Simulation summary

According to r2SCAN+rVV10, Ni2VTe6 in C2/m, monoclinic has a formation energy of -0.28 eV per atom.
According to HSE06, Zn2BaSi2O7 in Cmcm, orthorhombic (sheared by +1.5% between the [100] and [001] axes) has a calculated smallest direct gap of 5.417 eV and a median energy of the optical transitions of 13.42 eV.
According to r2SCAN, Co4RuSi5 in Cmmm, orthorhombic has a density of states within about 0.2 eV of the Fermi level of 0.317 states/eV per atom, a spin polarisation near the Fermi level of -9.03 % and a largest spin moment on one atom of 0.987 μB.
At the mBEEF level, PtSnTiS6 in Cm, monoclinic (remark: doubtful: it includes the strain energy of another functional's geometry) shows a formation energy of -0.70 eV per atom.
In experiments on unstrained BiNbO4 (phase not stated), the density is 7.297 g/cm³ (from XRD lattice parameters). At the r2SCAN level, BiNbO4 in Cmc21 (+1% uniaxial strain along [010]) shows a lattice constant a of 3.911 Å, a lattice constant b of 15.24 Å, a lattice constant c of 5.632 Å, a density of 7.239 g/cm³, a mean distance to the nearest neighbour of 2.016 Å and a shortest distance from Nb to its first shell of neighbours of 1.851 Å.
At the LDA level, InCu4Zn in F-43m, cubic (same cell size and shape as MgCu4In) shows a density of states within about 0.2 eV of the Fermi level of 0.422 states/eV per atom.
Experiment gives BaFe4O7 (P63/m) a volume of 13.27 Å³/atom (diffraction). At the r2SCAN+rVV10 level, BaFe4O7 in P63/m (remark: not the ground state) shows a volume of 13.3 Å³ per atom.
According to AM05+U, Ir4ScMg in F-43m, cubic has a density of states within about 0.2 eV of the Fermi level of 0.902 states/eV per atom.
According to r2SCAN, Sc2GeS4 in Fd-3m, cubic has a density of 3.064 g/cm³, a mean distance to the nearest neighbour of 2.550 Å, a lattice constant a of 10.80 Å and a mean distance from the S site to its 4 nearest neighbours of 2.578 Å.
At the r2SCAN level, ZrHfIn2F10 in Cm, monoclinic (remark: doubtful) shows a hole mass (harmonic mean over directions) of 1.378 m_e.
According to r2SCAN, VPd6In in P4/mmm has a volume of 15.2 Å³ per atom.
According to r2SCAN, Bi2GaIn in C2/m, monoclinic (biaxial ε_∥ = +2.4%, (001) plane) has a density of states within about 0.2 eV of the Fermi level of 0.370 states/eV per atom, an energy relative to the unstrained cell of 7.863 meV/atom and a mean in-plane stress, positive in tension of 1.717 GPa.